First-principles data

Q: What does HSE06@PBE give for a sheet of WRe2S3Se3 (+1% biaxial strain in its plane) (remark: doubtful)?
A: The E$_{vac}$ − E$_{VBM}$ is 4.89 eV.

Q: What does DFT-PBE give for In$_2$CO [P3m1, No. 156]?
A: The atomic volume is 17.1 A^3/atom.

Q: What does DFT-PBE give for GaNbTe$_2$ [P-3m1, No. 164]?
A: The density is 6.885 g/cc, the average nearest-neighbour interatomic distance is 2.918 Å, the a is 3.716 Å, the unit-cell parameter c is 8.427 Å and the ⟨d⟩ from the Ga site to its 6 NNs is 3.204 Å.

Q: What does DFT-PBEsol give for CaCuP [P6$_3$/mmc, No. 194] (+3% strain applied along the [0001] axis)?
A: The density of electronic states g(E) within roughly 0.2 eV on either side of the Fermi level is 0.200 states/eV per atom, the E$_{strained}$ − E$_{unstrained}$ is 4.423 meV/atom and the uniaxial tensile stress (negative in compression) is 2.431 GPa.

Task: estimate the DFT-PBE result for KLaZr2O6 [I-42m] (-0.8% biaxial strain in the (001) plane) (remark: doubtful).
Answer: average electron effective mass 6.81 mₑ

Q: What does PBE+D3(BJ) give for InGa3S4 [P3m1]?
A: The a is 3.667 Å, the unit-cell parameter c is 15.60 Å, the density is 4.133 g/cc, the average nearest-neighbour interatomic distance is 2.401 Å, the shortest Ga–X distance (X in the first shell) is 2.371 Å and the maximum first-shell bond length around gallium is 2.617 Å.

Task: estimate the B3PW91 result for PbCdS$_2$ [Cm, No. 8] (P = 0.5 GPa).
Answer: calculated direct band gap 2.274 eV

Q: What does DFT-PBE give for Pd$_3$Cu$_3$Sn$_2$ [R-3m, No. 166] (keeping the Ni$_3$Cu$_3$Sn$_2$ lattice)?
A: The average nearest-neighbour interatomic distance is 2.548 Å and the ⟨d⟩ from the Pd site to its 14 NNs is 2.815 Å.

Q: What does DFT-r2SCAN give for rock salt HgSe [Fm-3m, No. 225]?
A: The atomic volume is 23.8 A^3/atom.
Experimentally, HgSe (F-43m) has a volume of 28.15 Å³/atom (diffraction).

Task: estimate the DFT-PBEsol result for ZrMnAu [C2/m] (-3% biaxial strain in the (010) plane).
Answer: density of electronic states g(E) within roughly 0.2 eV on either side of the Fermi level 0.921 states/eV per atom, spin polarization around the Fermi energy -4.21 %, maximum atom-resolved spin moment 3.131 μ_B, E$_{strained}$ − E$_{unstrained}$ 11.20 meV/atom and avg. in-plane stress (+ = tension) -2.866 GPa

Q: What does MACE-MPA-0 (machine-learned potential) give for CdHgPCl [Pmm2, No. 25] (+1.2% (010) biaxial strain)?
A: The E$_{strained}$ − E$_{unstrained}$ is 1.299 meV/atom and the avg. in-plane stress (+ = tension) is 0.571 GPa.

Q: What does DFT-PBEsol give for PbZrNAs [P3m1, No. 156] (remark: doubtful: it includes the strain energy of another functional's geometry)?
A: The formation enthalpy is -0.51 eV atom⁻¹.